{"compound": "SnGaPdCa", "space_group": "R3m, no. 160", "method": "DFT (r2SCAN)", "interband ε2 (3 eV)": 9.8, "interband ε2 (5 eV)": 6.3}
{"compound": "Bi2AuPu", "space_group": "P4/nmm, no. 129", "method": "r2SCAN+rVV10", "mean interband ε2 from 800 to 2500 nm": 45}
{"compound": "Au7Pd5", "space_group": "C2/m, no. 12", "method": "DFT (r2SCAN)", "states at the Fermi level per eV per atom of its element (Pd 4d)": 0.56, "states at the Fermi level per eV per atom of its element (Au 5d)": 0.11}
{"compound": "zavaritskite (BiOF)", "expt.": "volume = 14.66 Å³/atom (diffraction)", "method": "DFT (r2SCAN)", "volume [Å³ per atom]": 15.2}
{"compound": "Sr6Si2ON", "space_group": "Fm-3m, no. 225", "method": "r2SCAN+rVV10", "states at the Fermi level [per eV per atom]": 0.55}
{"compound": "Hf6N", "space_group": "P-31c, no. 163", "method": "DFT (r2SCAN)", "formation energy [eV per atom]": -0.61}
{"compound": "Zn3Y2Ca", "space_group": "P4/mmm, no. 123", "method": "DFT (r2SCAN)", "states at the Fermi level per eV per atom of its element (Ca 3d)": 0.55, "states at the Fermi level per eV per atom of its element (Y 4d)": 1.15, "states at the Fermi level per eV per atom of its element (Zn 3d)": 0.013}
{"compound": "CdFr4As2", "space_group": "R-3m, no. 166", "method": "r2SCAN+rVV10", "mean electron effective mass [electron masses]": 0.23}
{"compound": "ReFrF8", "space_group": "P4/nmm, no. 129", "method": "r2SCAN shifted to the HSE06 gap", "onset of direct absorption at 1 per μm [eV]": 4.45, "calculated onset above band gap [eV]": 0.76, "onset of direct absorption at 10 per μm [eV]": 4.81, "direct absorption at 589 nm [per μm]": 0.00, "efficiency of an ideal solar cell 0.5 μm thick by direct absorption [%]": 0.0}
{"compound": "Cs2Au2SnS4", "space_group": "Fddd", "system": "119Sn Mössbauer spectrum", "method": "r2SCAN+rVV10", "isomer shift against CaSnO3 or SnO2 (Sn) [mm/s]": 1.44, "quadrupole splitting (Sn) [mm/s]": -0.46, "field gradient Vzz (Sn) [×10²¹ V/m²]": 5.44, "field gradient's asymmetry (Sn)": 0.37}
{"compound": "FeNi3La4O12", "space_group": "P-1, no. 2", "method": "r2SCAN+U", "density [g/cm³]": 7.03}
{"compound": "LaNi2Sn2", "space_group": "I4/mmm", "method": "DFT (r2SCAN)", "formation energy [eV per atom]": -0.53}
{"compound": "Mg2BiLi3O6", "space_group": "C2/m, no. 12", "method": "DFT (r2SCAN)", "volume [Å³ per atom]": 9.9}
{"compound": "InDyBa3S6", "space_group": "R-3c, no. 167", "method": "r2SCAN+rVV10 shifted to the HSE06 gap", "remark": "4f levels left out", "onset of direct absorption at 1 per μm [eV]": 3.70, "calculated onset above band gap [eV]": 0.23, "onset of direct absorption at 10 per μm [eV]": 3.82, "direct absorption at 589 nm [per μm]": 0.00, "efficiency of an ideal solar cell 0.5 μm thick by direct absorption [%]": 0.5}
{"compound": "MnAsO4", "space_group": "P21/c, no. 14", "method": "r2SCAN+U", "field gradient Vzz (As) [×10²¹ V/m²]": 2.27, "field gradient's asymmetry (As)": 0.97, "quadrupole coupling size (As) [MHz]": 17.1, "highest NQR line (As) [MHz]": 9.78}
{"compound": "TaBiO4", "space_group": "Cm, no. 8", "method": "DFT (r2SCAN)", "mean Bader basin volume (Bi) [Å³]": 21.5, "mean Bader basin volume (Ta) [Å³]": 9.3, "mean Bader basin volume (O) [Å³]": 15.1}
{"compound": "C6H9Br2IN2", "space_group": "P-1, no. 2", "method": "DFT (r2SCAN)", "r2SCAN gap without the coupling [eV]": 2.28}
{"compound": "LaRu2Sb2", "space_group": "P4/nmm", "method": "DFT (r2SCAN)", "electrons per atom (filled shells, Sb 5s)": 1.4, "band centre from the Fermi level (filled shells, Sb 5s) [eV]": -10.12, "electrons per atom (filled shells, Sb 5p)": 3.2, "band centre from the Fermi level (filled shells, Sb 5p) [eV]": -3.80}
{"compound": "PtPd5Fe2", "space_group": "Pbam, no. 55", "method": "DFT (r2SCAN)", "site moments (Fe) [μB]": 3.56, "site moments (Pt) [μB]": 0.45}
{"compound": "Sr3CuSb2O9", "space_group": "C2/m", "method": "r2SCAN+U", "largest spin moment within a sphere [μB]": 0.75}
{"compound": "La4Ru3", "space_group": "C2/m", "method": "DFT (r2SCAN)", "mean Bader basin volume (La) [Å³]": 24.2, "mean Bader basin volume (Ru) [Å³]": 25.4}
{"compound": "VNpRbCl6", "space_group": "P-31c, no. 163", "method": "hybrid DFT (HSE06)", "calculated band gap [eV]": 3.78}
{"compound": "PtFe2W", "space_group": "I-4m2, no. 119", "method": "DFT (r2SCAN)", "interband ε2 (0.5 eV)": 57, "interband ε2 (0.75 eV)": 46, "interband ε2 (1 eV)": 38, "interband ε2 (1.25 eV)": 34, "interband ε2 (1.5 eV)": 29, "interband ε2 (2 eV)": 29}
{"compound": "Ta3V3Ir2", "space_group": "Pmm2", "method": "DFT (r2SCAN)", "reflectance (450 nm) [%]": 63, "reflectance (550 nm) [%]": 66, "reflectance (633 nm) [%]": 66, "reflectance (650 nm) [%]": 66}
{"compound": "AlZn2Co5B2", "space_group": "P4/mbm, no. 127", "method": "DFT (r2SCAN)", "colour CIELAB (L*)": 76, "colour CIELAB (a*)": 1, "colour CIELAB (b*)": 9, "colour CIELAB (C*)": 9}
{"compound": "Sn4Sr3Sb", "space_group": "I4/mcm, no. 140", "method": "DFT (r2SCAN)", "reflectance (450 nm) [%]": 47, "reflectance (550 nm) [%]": 52, "reflectance (633 nm) [%]": 54, "reflectance (650 nm) [%]": 54}
{"compound": "MoNb6Ti2", "space_group": "P-1, no. 2", "method": "DFT (r2SCAN)", "interband ε2 (3 eV)": 17, "interband ε2 (5 eV)": 15}
{"compound": "C10H8CaCuO11", "space_group": "C2/c, no. 15", "method": "r2SCAN+rVV10", "volume [Å³ per atom]": 10.5}
{"compound": "AuSe2H", "space_group": "C2/m, no. 12", "method": "r2SCAN+rVV10", "interband ε2 (3 eV)": 7.4, "interband ε2 (5 eV)": 7.4}
{"compound": "Sr8AgBi5", "space_group": "I-4", "method": "r2SCAN+rVV10", "electron density of states mass [m_e]": 8.7, "effective density of conduction states at 300 K [per cm³]": 6.5e+20, "distance to the next conduction band [eV]": 0.10, "hole mass [m_e]": 1.1, "hole density of states mass [m_e]": 2.6, "effective density of valence states at 300 K [per cm³]": 1.1e+20}
{"compound": "GdPS", "space_group": "Pnma, no. 62", "method": "DFT (r2SCAN)", "elastic constant (C11) [GPa]": 177, "elastic constant (C12) [GPa]": 18.0, "elastic constant (C13) [GPa]": 47.8, "elastic constant (C22) [GPa]": 203, "elastic constant (C23) [GPa]": 38.8, "elastic constant (C33) [GPa]": 154}
{"compound": "La2NaRbBr8", "space_group": "P2/m, no. 10", "method": "r2SCAN+rVV10", "electrons per atom (filled shells, Rb 4p)": 6.0, "band centre from the valence band top (filled shells, Rb 4p) [eV]": -8.67, "electrons per atom (filled shells, La 5d)": 1.6, "electrons per atom (filled shells, La 4f)": 0.2, "band centre from the valence band top (filled shells, La 4f) [eV]": -0.74, "electrons per atom (filled shells, Br 4p)": 5.5}